Simulation summary

[DFT (PBEsol)] Ga2AsBi in P-4m2, same cell size and shape as Ga2AsSb: mean NN distance = 2.511 Å, average Bi-site bond length (4 nearest neighbors) = 2.640 Å
[DFT-LDA] Pb2AlCo2 in P-3m1, (0001) in-plane biaxial strain of +2%, no out-of-plane cell relaxation: calculated E_gap = 0.00 eV
[SCAN] HfN in P63/mmc: cell volume per atom = 11.4 Å3/atom; vs experiment: HfN (Fm-3m): volume = 11.53 Å³/atom (diffraction)
[MACE-MPA-0 (machine-learned potential)] α-SnBaP2O8, uniaxial [010] strain of -1.5%: cell volume per atom = 14.9 Å3/atom; vs experiment: unstrained SnBaP2O8 (C2/m): volume = 14.13 Å³/atom (293 K, diffraction)
[DFT (PBEsol)] NbRbO3 in P4mm (remark: doubtful: the cells may differ in a second way, such as a distortion that only some of them made, so their differences needn't come from the stated change): ρ_calc = 4.722 g cm⁻³, mean NN distance = 2.078 Å, cell parameter a = 3.828 Å, lattice parameter c = 5.432 Å, average Rb-site bond length (12 nearest neighbors) = 3.184 Å
[DFT (PBEsol)] anti-CdCl2-type Cs2O, biaxial ε_∥ = -3.6%, (0001) plane: strain component in the direction normal to (0001) = 2.972 %
[PBE+U] FeCoLi2F7 in Imma: largest atomic spin magnetic moment = 4.420 μ_B
[WC] Na5RbS6 in Amm2, biaxial ε_∥ = +1.5%, (010) plane: cell volume per atom = 24.9 Å3/atom
[DFT (PBE)] B2 CoFe in Pm-3m, at 1.5 GPa: net magnetic moment μ = 2.30 μB/atom; vs experiment: CoFe (Pm-3m) at ambient pressure: saturation moment per atom = 2.42 μB (ordered alloy)
[DFT (PBEsol)] rock-salt BaS in Fm-3m, uniaxial [001] strain of -2%: ρ_calc = 4.473 g cm⁻³, mean NN distance = 3.108 Å, minimum distance from S to its nearest neighbors = 3.108 Å, longest S bond length in the first coordination shell = 3.181 Å, mean lateral strain ε_lat = 0.297 %; vs experiment: unstrained BaS (Fm-3m): density = 4.33 g/cm³ (x-ray)
[HSE06@PBE] Cd2SSe in P3m1, biaxial ε_∥ = -0.5%, (0001) plane: calculated smallest valence-to-conduction band gap at the same k-point = 1.435 eV
[AM05] Sr2ZrRuO6 in I4/m, +1.2% uniaxial strain along [100]: near-Fermi-level density of states (DOS, window half-width ≈ 0.2 eV) = 0.282 states/eV per atom, spin polarization around the Fermi energy = -78.41 %, largest atomic spin magnetic moment = 1.294 μ_B
[AM05] Co2SrAs2 in I4/mmm: near-Fermi-level density of states (DOS, window half-width ≈ 0.2 eV) = 0.662 states/eV per atom, spin polarization around the Fermi energy = 13.46 %, largest atomic spin magnetic moment = 0.562 μ_B
[PET-MAD-S 1.6 (machine-learned potential)] Mo3W2TaC6 in P3m1, biaxial ε_∥ = +1.5%, (0001) plane: cell volume per atom = 10.9 Å3/atom
[DFT (PBEsol)] wurtzite GaSb, biaxial ε_∥ = -1%, (10-10) plane: minimum optical phonon frequency ω_min at the Γ point (imaginary modes negative) = 28.25 cm-1
[SevenNet-0 (machine-learned potential)] Ta3Cr2NbC6 in P3: bulk modulus K = 219 GPa
[MACE-MPA-0+D3(BJ) (machine-learned potential)] CdI2-type SnSe2: C44 = 7.73 GPa, Poisson's ratio from the Hill-averaged bulk and shear moduli = 0.254
[revPBE] hexagonal CuSe (remark: doubtful: it includes the strain energy of another functional's geometry): ΔE_f = -0.08 eV per atom; vs experiment: formation enthalpy = -39.5 kJ/mol (298 K)
[r²SCAN+D3(BJ)] Sb2PI in P3m1, at 6 GPa: near-Fermi-level density of states (DOS, window half-width ≈ 0.4 eV) = 0.363 states/eV per atom
[MACE-MPA-0 (machine-learned potential)] Co3Cr3Ge2 in P-6m2 (remark: without LO-TO splitting): maximum zone-center phonon frequency (no LO-TO splitting) = 279 cm-1
[DFT-LDA] HgZn3Se4 in R3m: ΔE_f = -0.54 eV per atom
[DFT (PBE)] Au6CoSi in P4/mmm, same cell size and shape as CoPd6Si: net magnetic moment μ = 0.00 μB/atom
[revPBE+D3(BJ)] AlAgOSe in Pmm2, 1.5 GPa (remark: doubtful): near-Fermi-level density of states (DOS, window half-width ≈ 0.2 eV) = 0.299 states/eV per atom
[DFT (PBEsol)] NiAs-type CuSn in P63/mmc, +2.25% strain along [0001], no Poisson relaxation: near-Fermi-level density of states (DOS, window half-width ≈ 0.2 eV) = 0.325 states/eV per atom, average Fermi velocity = 11.21 10⁵ m/s, axial stress under uniaxial loading (tensile positive) = 3.711 GPa
[HSE06@PBE] Al3GaB2P6 in Cm: calculated smallest valence-to-conduction band gap at the same k-point = 1.449 eV
[GFN1-xTB (tight binding)] Ga2AlP3 in I-4m2: bulk modulus K = 69 GPa
[HSE06 hybrid DFT] AlBN2 in Cm: calculated E_gap = 0.00 eV
[HSEsol] Cd2Zn2S3Se in P3m1, on the lattice of Mg2Zn2S3Se: calculated E_gap = 1.72 eV
[PW91] GaSe, sheet: calculated smallest valence-to-conduction band gap at the same k-point = 2.063 eV
[DFT (PBE)] rhodochrosite (MnCO3) in R-3c: cell volume per atom = 10.5 Å3/atom; vs experiment: volume = 10.29 Å³/atom (295 K, diffraction)
[SevenNet-0+D3(BJ) (machine-learned potential)] AlGaSe3 in Cm (remark: without LO-TO splitting): maximum zone-center phonon frequency (no LO-TO splitting) = 385 cm-1
[DFT (PBE)] Ruddlesden-Popper TiSr2O4 in I4/mmm, 4 GPa: cell parameter a = 3.882 Å, lattice parameter c = 12.53 Å, ρ_calc = 5.049 g cm⁻³, mean NN distance = 2.100 Å, average Ti-site bond length (6 nearest neighbors) = 1.959 Å; vs experiment: TiSr2O4 (I4/mmm) at ambient pressure: a = 3.884, c = 12.589 Å (295 K, powder XRD), density = 4.7 g/cm³